First-principles data

HSE gives TlTiSe2 (space group C2/c) a maximum site-projected spin moment of 0.895 Bohr magnetons.
GGA-PBEsol predicts that monoclinic ZnSi2O5 (space group C2/c) has a calculated min. direct gap of 3.782 eV.
HSE predicts that monoclinic Ga4TaNb3O16 (space group C2) (uniaxially strained by -1.2% along [001]) has a volume per atom of 10.5 Å³/atom.
r²SCAN predicts that trigonal Pb5Se4Te (space group P3m1) (remark: doubtful: it includes the strain energy of another functional's geometry) has a ΔHf of -0.50 eV atom⁻¹.
GGA-PBEsol gives Au6InGe (space group Fmmm) a calculated energy band gap of 0.00 eV.
BEEF-vdW predicts that orthorhombic barium cuprate (space group Cmmm) (under uniaxial strain of +1.6% in the [010] direction, other dimensions fixed) has a calculated energy band gap of 0.00 eV.
LDA predicts that monoclinic Sn4SSe3 (space group C2/m) (uniaxially strained by -0.8% along [001]) has a strain energy of 0.310 meV atom⁻¹ and a uniaxial stress (tension positive) of -0.491 GPa.
r²SCAN predicts that orthorhombic Mo3Nb (space group Cmcm) (remark: doubtful) has a DOS near EF (about ±0.2 eV) of 0.451 states/eV per atom.
GGA-PBEsol predicts that tetragonal Co3Ni5 (space group I-4m2) (remark: without LO-TO splitting) has a highest phonon wavenumber at q = 0 (without LO–TO splitting) of 288 cm^-1.
r2SCAN+D3(BJ) gives triclinic C20H18F2N2O4 (space group P-1) (pressure: 1 GPa) (remark: doubtful: the cell isn't fully relaxed) a volume per atom of 8.2 Å³/atom.
r2SCAN-L gives hexagonal Zr3Ti3Ga2 (space group P-6m2) (remark: doubtful: the average over energy may be far from the value at the Fermi level itself, and can even change the other way) a DOS near EF (about ±0.2 eV) of 0.854 states/eV per atom.
MACE-MPA-0+D3(BJ) (machine-learned potential) gives triclinic LiSeO4 (space group P-1) a bulk modulus B of 41 GPa.
PET-OMat-S (machine-learned potential) predicts that orthorhombic Ag3NbSe2Te2 (space group Fmm2) has a lowest optical phonon frequency at Γ (imaginary shown as negative) of -39.48 cm^-1.
r²SCAN predicts that hexagonal PdCu15 (space group P-6m2) has a volume per atom of 11.7 Å³/atom.
GGA-PBEsol predicts that monoclinic Fe10CoPd (space group C2/m) (uniaxially strained by -1% along [010]) has a magnetic moment of 2.25 μB per atom.
PET-OMAD-S+D3(BJ) (machine-learned potential) predicts that PbCd3S4 (space group Cc) has a volume per atom of 24.4 Å³/atom.
MACE-MPA-0 (machine-learned potential) gives cubic La3Li3Bi4 (space group I-43d) a volume per atom of 27.0 Å³/atom.
HSE predicts that Pd2Si5GeP4 (space group P1) (-1.5% uniaxial strain along [010]) has a calculated energy band gap of 0.42 eV.
DD-r2SCANH predicts that rhombohedral BaAl2ZrO6 (space group R-3) has a threshold energy for strong absorption (10 per micrometer) of 7.766 eV, a reflectance at 589 nm of 6.689 %, a n at 589 nm of 1.698, an absorption index k at 589 nm of 0.000, a n at 193 nm of 1.914 and an absorption index k at 193 nm of 0.000.
r²SCAN gives monoclinic SbGa3P2As2 (space group Cm) a volume per atom of 22.8 Å³/atom.
rev-vdW-DF2 predicts that shandite-type Ni3In2Se2 has a volume per atom of 17.2 Å³/atom.
rev-vdW-DF2 gives orthorhombic Si2C3 (space group Imm2) (pressure: 1 GPa) a volume per atom of 10.2 Å³/atom.
HSE gives tetragonal Pd5Cu4 (space group I4/mmm) (+2% (100) biaxial strain) a calculated energy band gap of 0.00 eV.
GGA-PBEsol gives cubic CoAg7 (space group Fm-3m) (remark: not the ground state) a ΔHf of 0.20 eV atom⁻¹.
PBEsol+DMFT gives hexagonal Mn5Ge3 (+2.4% (0001) biaxial strain) a calculated energy band gap of 0.00 eV. When unstrained Mn5Ge3 (P63/mcm) is measured, the band gap is 0 eV (metallic, no gap).
r²SCAN gives AlB2-type HfB2 (space group P6/mmm) (+2% uniaxial strain along [1-100]) a DOS near EF (about ±0.2 eV) of 0.103 states/eV per atom, a strain energy of 6.997 meV atom⁻¹ and a uniaxial stress (tension positive) of 11.16 GPa.
LDA gives monoclinic Rh2Pt4In7Sn (space group Pm) a DOS near EF (about ±0.4 eV) of 0.496 states/eV per atom.
GGA-PBEsol gives CsTaAs2O8 (space group C2/m) (+0.5% biaxial strain in the (010) plane) a strain energy of -0.040 meV atom⁻¹ and a mean in-plane stress (negative in compression) of 0.197 GPa.
r²SCAN gives Co2Pt2PdMn2Ni (space group C2/m) a longitudinal sound speed in the polycrystalline material of 4.879 km s⁻¹, a polycrystalline shear wave velocity of 2.589 km s⁻¹ and an elastic Debye temperature θD of 361.1 K.
GGA-PBEsol predicts that tetragonal Ba2Ag4Sn3As (space group P-4m2) has a volume per atom of 25.2 Å³/atom.
evGW@r2SCAN predicts that nitronium nitrate (dinitrogen pentoxide) (space group P6_3/mmc) (pressure: 1 GPa) has a calculated energy band gap of 7.22 eV.
GGA-PBEsol predicts that tetragonal Y3Fe2Au (space group P4/mmm) (in the unit cell of Y3Ru2Au) has a DOS near EF (about ±0.2 eV) of 1.327 states/eV per atom, a spin polarization near the Fermi level of -58.91 % and a maximum site-projected spin moment of 1.781 Bohr magnetons.